Q: What does DFT (LDA) give for Pd<sub>5</sub>PbAs (P4/mmm, #123)?
A: The volume is 16.0 Å³/atom.

Measurements on SrZrO3 (Pnma) find a volume of 13.79 Å³/atom (diffraction).
Q: What does DFT-r2SCAN give for cubic perovskite strontium zirconate?
A: The volume is 14.3 Å³/atom.